Computed values

When Pd<sub>2</sub>Nb in I4/mmm, No. 139 is calculated with PET-OMat-S (machine-learned potential), the volume is 16.2 Å³ per atom.
We ran rVV10 on WNbSSe<sub>3</sub> in P3m1, No. 156 (remark: without LO-TO splitting) and found that its highest zone-center phonon frequency is 377 cm⁻¹.
When BaSrSeTe in R3m, No. 160 is calculated with DFT (PBEsol), the formation energy is -1.89 eV per atom.
We ran PET-OMAD-S (machine-learned potential) on HfPbK<sub>2</sub>Te<sub>4</sub> in P2/m, No. 10 (1 GPa) (remark: without LO-TO splitting) and found that its highest zone-center phonon frequency is 161 cm⁻¹.
When TaVSi2As2 in P4mm is calculated with PET-OMat-S (machine-learned potential), the shear modulus (Hill average) is 107.1 GPa, the Young's modulus (Hill average) is 260.2 GPa, the elastic constant C11 is 274.5 GPa, the elastic constant C12 is 94.74 GPa, the elastic constant C13 is 83.97 GPa and the elastic constant C33 is 295.8 GPa.
We ran PET-OMat-S (machine-learned potential) on ordered GeSe<sub>0.75</sub>S<sub>0.25</sub> in Cm, No. 8 and found that its lowest optical phonon at the zone centre (negative if imaginary) is 33.83 cm⁻¹.
We ran DFT (PBEsol) on cinnabar-type CdTe and found that its volume is 30.4 Å³ per atom. Experimentally, CdTe (F-43m) has a volume of 34.01 Å³/atom (diffraction).
We ran DFT (PBEsol) on GaPtTiSc in P4mm, No. 99 and found that its bulk modulus is 131 GPa.
When AlZn<sub>2</sub>Mn<sub>3</sub> in Cmmm, No. 65 is calculated with PET-OMat-S (machine-learned potential), the volume is 13.4 Å³ per atom.
When Pt<sub>2</sub>FeSc in C2/m, No. 12 is calculated with r2SCAN meta-GGA, the lattice constant a is 5.675 Å, the lattice constant b is 5.678 Å, the lattice constant c is 3.805 Å, the density is 13.30 g/cm³, the mean distance to the nearest neighbour is 2.765 Å and the mean distance from Sc to its 12 nearest neighbours is 2.790 Å.
When La3AlS6 in P3m1 is calculated with HSE06 hybrid DFT, the volume is 24.5 Å³ per atom.
When NbVBr6 in I4/mmm is calculated with r2SCAN meta-GGA, the formation energy is -1.05 eV per atom.
We ran DFT-LDA on VF<sub>2</sub>Cl<sub>2</sub> in P2/c, No. 13 (6 GPa) and found that its net magnetic moment is 0.20 μB per atom.
When Zn<sub>2</sub>Si<sub>2</sub>P<sub>2</sub>SbAs in C2, No. 5 is calculated with DFT (PBEsol) (remark: doubtful), the static dielectric constant is 14.7.
We ran PBEsol+D3(BJ) on GaSeI in P2<sub>1</sub>/m, No. 11 (remark: doubtful: it relaxed to a cell whose proportions differ from the given one's by over 8%) and found that its volume is 28.3 Å³ per atom.
When Li2CdSiSe4 in I-4 (-0.8% uniaxial strain along [100]) is calculated with r2SCAN meta-GGA, the volume is 24.3 Å³ per atom.
We ran PET-MAD-S 1.6 (machine-learned potential) on BeCd3S2Se2 in R3m (+1% biaxial strain in the (10-10) plane) and found that its energy relative to the unstrained cell is 1.427 meV/atom and its mean in-plane stress, positive in tension is 0.928 GPa.
We ran SOGGA on SnZrHf<sub>2</sub>Se<sub>8</sub> in C2/m, No. 12 (remark: doubtful: it includes the strain energy of another functional's geometry) and found that its formation energy is -1.02 eV per atom.
We ran WC on α′-InAg<sub>3</sub> in Pm-3m, No. 221 and found that its volume is 18.2 Å³ per atom. In experiments on it, the volume is 17.79 Å³/atom (diffraction).
When ScSeF in C2/m, No. 12 ((001)-plane biaxial strain: +1.5%) is calculated with DFT-LDA, the computed band gap is 1.66 eV.
When La<sub>2</sub>MgSiO<sub>6</sub> in I4/m, No. 87 (+2.4% (001) biaxial strain, out-of-plane dimension fixed) is calculated with HSE06 hybrid DFT, the computed smallest direct gap is 5.191 eV, the energy relative to the unstrained cell is 15.26 meV/atom and the mean in-plane stress, positive in tension is 9.077 GPa.
We ran WC on triclinic CdIn2TeSSe2 in P1, no. 1 (remark: doubtful: it includes the strain energy of another functional's geometry) and found that its formation energy is -0.48 eV per atom.
We ran DFT (PBEsol) on SnSi3O8 in Immm and found that its mean electronic relative permittivity is 3.771 and its long-wavelength refractive index (mean over directions) is 1.942.
We ran PET-MAD-S 1.6 (machine-learned potential) on BGa<sub>3</sub>P<sub>3</sub>Sb in P3m1, No. 156 and found that its formation energy is -0.14 eV per atom.
When AuCuBeSiSe<sub>4</sub> in I-4, No. 82 is calculated with optPBE-vdW, the formation energy is -0.29 eV per atom.
When ZrTaP in P-62m is calculated with AM05, the density of states within about 0.2 eV of the Fermi level is 0.843 states/eV per atom.
When HgCdSr<sub>4</sub>As<sub>4</sub> in Cm, No. 8 ((001)-plane biaxial strain: +0.5%) is calculated with DD-RSH-CAM+SOC, the computed band gap is 0.87 eV.
When Cd3ZnS3Se in R3m is calculated with r2SCAN meta-GGA (remark: without LO-TO splitting), the highest zone-center phonon frequency is 287 cm⁻¹.
When ZrMo3CN3 in Amm2 is calculated with HSE06 hybrid DFT (remark: doubtful: it includes the strain energy of another functional's geometry), the formation energy is -0.42 eV per atom.
We ran r2SCAN meta-GGA on Ga<sub>2</sub>AgNaS<sub>2</sub>Te<sub>2</sub> in C2, No. 5 (at the lattice parameters of NaAgAl<sub>2</sub>S<sub>2</sub>Te<sub>2</sub>) and found that its lowest optical phonon at the zone centre (negative if imaginary) is 34.07 cm⁻¹, its mean electronic relative permittivity is 6.553 and its long-wavelength refractive index (mean over directions) is 2.560.
We ran HISS on Ni<sub>3</sub>CoSi<sub>8</sub> in Pm-3m, No. 221 (uniaxial strain ∥ [110]: -2.25%) and found that its density of states within about 0.4 eV of the Fermi level is 0.093 states/eV per atom.
We ran r2SCAN meta-GGA on SnAu<sub>3</sub> in P6<sub>3</sub>/mmc, No. 194 and found that its density of states within about 0.2 eV of the Fermi level is 0.260 states/eV per atom.